Benchmark for K3BS3 (P21/c)

Volume: calculated: DFT (r2SCAN) 26.42 Å³/atom; hybrid DFT (HSE06) 27.49 Å³/atom; r2SCAN+rVV10 25.28 Å³/atom | lab: 25.76 Å³/atom (diffraction)